Computed values

LaSmCuO4 [I4mm]; DFT-PBE; mean atomic volume: 13.9 Å3/atom
CN$_2$NbTa$_2$ [Pm, No. 6]; DFT-PBE; E$_f$: -0.89 eV per atom
Si$_3$Sn$_7$ [R3m, No. 160]; SevenNet-l3i5 (machine-learned potential); minimum optical phonon frequency ω$_{min}$ at the Γ point (imaginary modes negative): 23.66 1/cm
O$_8$TiVW$_2$ [Pmmm, No. 47], (001) biaxial strain, ε = -3%; SCAN (remark: doubtful); calculated VBM–CBM gap: 0.00 eV
rhombohedral perovskite AlLaO$_3$; DFT-PBE; mean atomic volume: 11.2 Å3/atom [observed: volume 11.05 Å³/atom (diffraction)]
wurtzite BP [P6$_3$mc, No. 186], at p = 2.5 GPa; DFT (LDA); a-axis lattice constant: 3.146 Å; c lattice constant: 5.221 Å; D$_{calc}$: 3.102 g/cm^3; mean nearest-neighbor separation: 1.932 Å; shortest bond length from P to its first coordination sphere: 1.932 Å; maximum distance from P to its first-shell neighbors: 1.952 Å [observed: BP (sphalerite, F-43m) at ambient pressure: density 2.9 g/cm³ (low-temperature form)]
rhombohedral lithium nitrate [R3̄c], +1% uniaxial strain along [11-20]; PBE0@PBE; calculated VBM–CBM gap: 6.03 eV
AlO$_6$Rb$_6$Sc [Cm, No. 8]; DFT-PBE; E$_f$: -1.96 eV per atom
face-centered cubic Au; DFT (LDA); mean atomic volume: 16.6 Å3/atom [observed: volume 16.96 Å³/atom (diffraction)]
CdO$_2$Sn [P4/nmm, No. 129], at p = 3 GPa; rev-vdW-DF2; electron band mass: 0.61 m₀
HfMoSe4, sheet; vdW-DF-cx; vacuum work function: 5.75 eV
AlN$_3$Y$_2$ [C2/m, No. 12]; DFT-PBE; calculated VBM–CBM gap: 0.68 eV
AlGa$_3$P$_4$ [P-43m, No. 215], (001) biaxial strain, ε = +2.4%; WC; hole effective mass (harmonic mean over directions): 0.227 m₀
FeSn$_2$W [P2$_1$, No. 4], (010) biaxial strain, ε = +2.4%; DFT-PBE; calculated VBM–CBM gap: 0.00 eV
InGaSSe, sheet, +4.8% uniaxial strain in its plane, at right angles to a shortest lattice vector; revPBE; calculated VBM–CBM gap: 1.23 eV
HfZrO4 [I41md]; hybrid DFT (HSE06); calculated minimum direct band gap: 5.361 eV
PdNi3Ge2Si2 [Pm]; DFT-PBEsol (remark: doubtful); average DOS within approximately ±0.2 eV of the Fermi level: 0.302 states/eV per atom
Co$_7$Fe$_8$Pt [P4/mmm, No. 123]; DFT (r2SCAN); net spin moment: 2.32 Bohr magnetons per atom
BiSbS3 [C2], +1% biaxial strain in the (001) plane; HSE06@PBE; calculated minimum direct band gap: 1.856 eV
Heusler Fe$_2$SnTi; vdW-DF-cx (remark: doubtful: the pseudopotential, basis or grid may have caused an error); minimum optical phonon frequency ω$_{min}$ at the Γ point (imaginary modes negative): 254.7 1/cm
Ba$_2$O$_6$ScTa [Amm2, No. 38]; DFT-PBEsol (remark: doubtful); hole effective mass (harmonic mean over directions): 1.594 m₀
Mg$_4$O$_7$Zn$_3$ [R-3m, No. 166]; DFT (r2SCAN); a-axis lattice constant: 2.992 Å; c lattice constant: 51.34 Å; D$_{calc}$: 5.075 g/cm^3; mean nearest-neighbor separation: 2.111 Å; shortest bond length from Zn to its first coordination sphere: 2.129 Å; maximum distance from Zn to its first-shell neighbors: 2.139 Å
cubic perovskite O$_3$RuSr; DFT-PBEsol; mean atomic volume: 12.0 Å3/atom [observed: O3RuSr (Pnma): volume 12.08 Å³/atom (diffraction)]
SeSn, 2D sheet, in-plane strain: -2%, biaxial; DFT-PBEsol; E(ε) − E(0): 10.11 meV per atom; mean normal membrane stress (tension positive): -1.864 N/m; hole effective mass (harmonic mean over directions): 0.074 m₀